DFT results

LaLuF6 [P2/m], with the lattice vectors of YLuF6 by SevenNet-l3i5 (machine-learned potential) -> lowest q = 0 optical phonon frequency ν_opt (minus sign if imaginary) -150.4 cm^-1
BaSrGe2O6 [P4/mmm] by SevenNet-0 (machine-learned potential) -> formation enthalpy -2.17 eV/atom
HfTiO4 [Pmmn], at 2 GPa by PBEsol -> maximum first-shell O–neighbour separation r_max 2.007 angstrom, relative volume variation -1.071 %
GaInAsSb [C2/m] by PBEsol -> cell volume per atom 22.5 Å³ per atom
BaSi2 [P6/mmm] by PBEsol -> average DOS within approximately ±0.2 eV of the Fermi level 0.579 states/eV per atom, mean Fermi velocity ⟨vF⟩ 5.516 10⁵ m/s
ordered Mg0.5Zn0.5O [P3m1], at 10 GPa by r2SCAN (remark: without LO-TO splitting) -> ω_max(Γ) 606 cm^-1
galena (PbS) by r2SCAN (remark: without LO-TO splitting) -> ω_max(Γ) 47 cm^-1; vs experimental value: highest zone-centre phonon 65 cm⁻¹ (at 300 K)
TaSiCSn [P3m1], at 15 GPa by WC -> cell volume per atom 15.2 Å³ per atom
TaW2SnSe3S5 [P3m1], (0001) plane strained biaxially by +2.4%, remaining dimensions unchanged by PBE+D3(BJ) (remark: doubtful: the k-mesh, or the interpolation on it, may be too coarse) -> mean nearest-neighbour distance 2.520 angstrom
VNbCSi [R3m] by MACE-MPA-0 (machine-learned potential) -> B0 176 GPa
GaAl3B2P6 [Cm] by HSE06@PBE -> theoretical band gap 1.45 eV
ordered In0.25Ga0.75N [Pm], +1% uniaxial strain parallel to [010] by LDA -> harmonic average of the effective mass of holes over crystal directions 0.284 m₀
MgCdZnO3 [P21], (001) plane strained biaxially by +3%, remaining dimensions unchanged by vdW-DF-C09 -> harmonic average of the effective mass of holes over crystal directions 0.673 m₀
ordered PbS0.5Se0.5 [R-3m], at 3 GPa by PBEsol -> a 4.179 angstrom, c 20.45 angstrom, density ρ 8.460 g/cm^3, mean nearest-neighbour distance 2.935 angstrom, distance from sulfur to the closest atom in its first coordination shell 2.915 angstrom, maximum first-shell S–neighbour separation r_max 2.915 angstrom
Al4TeSeS2 [P3m1], +3% uniaxial strain along [11-20], other dimensions held by PBE+D3(BJ) -> mean nearest-neighbour distance 2.444 angstrom, distance from sulfur to the closest atom in its first coordination shell 2.369 angstrom, maximum first-shell S–neighbour separation r_max 2.393 angstrom
WMoSe3Te, sheet by HSE06 (remark: doubtful) -> electron affinity 3.84 eV
GaIn5N6 [P3m1], -1.5% (11-20) biaxial strain by PBE -> a 3.496 angstrom, c 16.91 angstrom, density ρ 6.660 g/cm^3, mean nearest-neighbour distance 2.112 angstrom, distance from indium to the closest atom in its first coordination shell 2.149 angstrom, maximum first-shell In–neighbour separation r_max 2.189 angstrom
ordered Ge2.5Si0.5N4 [F-43m], +1.5% uniaxial strain parallel to [111] by PBEsol -> a 8.184 angstrom, density ρ 6.101 g/cm^3, mean nearest-neighbour distance 1.890 angstrom, distance from nitrogen to the closest atom in its first coordination shell 1.817 angstrom, maximum first-shell N–neighbour separation r_max 2.019 angstrom, mean lateral strain ε_lat -0.192 %
PdCuNiSn [F-43m], at 7.5 GPa by PBE -> cell volume per atom 14.2 Å³ per atom
CoFe [R-3m] by PBEsol (remark: doubtful) -> average DOS within approximately ±0.2 eV of the Fermi level 1.267 states/eV per atom, spin polarization near the Fermi level -33.43 %
NaBiS2 [I41/amd], +2% biaxial strain in the (001) plane by PBEsol -> theoretical band gap 0.81 eV; vs experimental value: NaBiS2 (alloy, Fm-3m): band gap 1.4 eV (nanostructure, optical absorption)
Bi3SbSeTe5 [Pm], -0.8% uniaxial strain along [100] by GFN1-xTB (tight binding) -> energy difference ΔE with respect to the unstrained lattice 0.230 meV per atom, σ (uniaxial, tension positive) -0.317 GPa
Ruddlesden–Popper Sr3Ti2O7 by optB88-vdW -> effective mass of electrons 0.63 m₀
NaH [Fm-3m], (001) plane strained biaxially by -2.25%, remaining dimensions unchanged by PBEsol -> low-frequency dielectric constant 8.9
Ti8C5 [R-3m], ε = +1.5% along [0001], all other strain components zero by PBE -> average DOS within approximately ±0.4 eV of the Fermi level 0.521 states/eV per atom, energy difference ΔE with respect to the unstrained lattice 2.538 meV per atom, σ (uniaxial, tension positive) 4.343 GPa
ZnGeN2 [P-6m2] by vdW-DF-cx -> cell volume per atom 12.9 Å³ per atom; vs experimental value: ZnGeN2 (Pna21): volume 11.40 Å³/atom (diffraction)
Li2SrGa2 [I4/mmm] by PET-OMat-S (machine-learned potential) -> C44 12.44 GPa
Hf2GeSiO8 [I-4] by PW91 -> theoretical smallest direct gap 4.551 eV
CaNi2 [Fd-3m], with the lattice vectors of CaPd2 by AM05 -> theoretical band gap 0.00 eV
1T-LiVS2 by PET-OMat-S (machine-learned potential) -> cell volume per atom 14.8 Å³ per atom; vs experimental value: volume 15.19 Å³/atom (diffraction)
SnGe [I-4m2], -0.5% biaxial strain in the (110) plane by LDA (VWN) -> theoretical band gap 0.00 eV
MgCdHg2S4 [Pmm2], with the lattice vectors of MgCdHg2Se4 by GLLB-SC -> theoretical band gap 1.38 eV